Computed values

r²SCAN run on Ga6Co5 in Immm, orthorhombic finished: bulk elastic modulus = 153 GPa
r²SCAN run on Nb33B6N14 in P321, trigonal finished: bulk elastic modulus = 264 GPa
r²SCAN+rVV10 run on ScSr2O3Cl in C2/m, monoclinic finished: bulk elastic modulus = 85 GPa
r²SCAN run on Si3B22C4 in Cm, monoclinic finished: bulk elastic modulus = 215 GPa
r²SCAN+rVV10 run on ZnCdNi in Imma, orthorhombic finished: bulk elastic modulus = 127 GPa
r²SCAN run on FeTi4C5 in I4/m, tetragonal finished: bulk elastic modulus = 252 GPa
r²SCAN+U run on calcium chromite in Pnma, orthorhombic finished: bulk elastic modulus = 194 GPa [expt.: bulk modulus = 183 GPa (295 K, synchrotron X-ray diffraction to 16.2 GPa)]
r²SCAN run on Ta2MoFe6 in I41/amd finished: bulk elastic modulus = 193 GPa
r²SCAN run on Rh5CoFe6 in Immm, orthorhombic finished: bulk elastic modulus = 210 GPa
r²SCAN run on Pd4Ni in R-3m, rhombohedral finished: bulk elastic modulus = 183 GPa
GGA-PBEsol run on Be18Co2TiScSi4 in I4/mcm, tetragonal finished: bulk elastic modulus = 135 GPa
r²SCAN run on AlZnMn2 in P4/mmm, tetragonal finished: bulk elastic modulus = 95 GPa